First-principles data

CdPbBr4 (P2/m, monoclinic) by rev-vdW-DF2 → lattice parameter a 6.261 Å, b 4.156 Å, c-axis lattice parameter 7.408 Å
Mo2S3Se (P3m1, trigonal), As_{S} defect (site 1 of 3), 1 out of 12 by PBE+D3(BJ) → lattice parameter a 3.197 Å, c-axis lattice parameter 12.03 Å, ⟨dNN⟩ (dopant site, 3-fold coordination) 2.529 Å, relative change in volume per atom -0.428 %
In3GaSe3S (P3m1), C substituting for Ga, 1 in 4 by PBE+D3(BJ) → lattice parameter a 3.918 Å, c-axis lattice parameter 16.18 Å, ⟨dNN⟩ (dopant site, 4-fold coordination) 2.008 Å, relative change in volume per atom -1.909 %
SnSi2 (Cm, monoclinic), P_{Si} defect (site 6 of 8), doped with 12.5% phosphorus by r2SCAN meta-GGA → lattice parameter a 13.45 Å, b 4.238 Å, c-axis lattice parameter 11.26 Å, ⟨dNN⟩ (dopant site, 4-fold coordination) 2.406 Å, relative change in volume per atom -0.847 %
LuF3 (P-3m1, trigonal) by r2SCAN meta-GGA → lattice parameter a 3.872 Å, c-axis lattice parameter 4.283 Å, density ρ 6.926 g/cm³, ⟨dNN⟩ 2.213 Å, smallest interatomic separation 2.141 Å [experiment: LuF3 (Pnma): density = 8.44 g/cm³]
Ga2MnSe4 (I-42m, tetragonal) by DFT (PBE) → lattice parameter a 5.532 Å, c-axis lattice parameter 11.67 Å
Si2CGe (R3m, rhombohedral) by r2SCAN meta-GGA → lattice parameter a 3.460 Å, c-axis lattice parameter 35.15 Å
ilmenite CdSnO3 (R-3) by r2SCAN meta-GGA → lattice parameter a 5.476 Å, c-axis lattice parameter 15.02 Å, density ρ 7.129 g/cm³, ⟨dNN⟩ 2.087 Å, smallest interatomic separation 2.051 Å [experiment: a = 5.453, c = 14.96 Å; CdSnO3 (perovskite type, Pnma): density = 7.615 g/cm³ (X-ray cell volume)]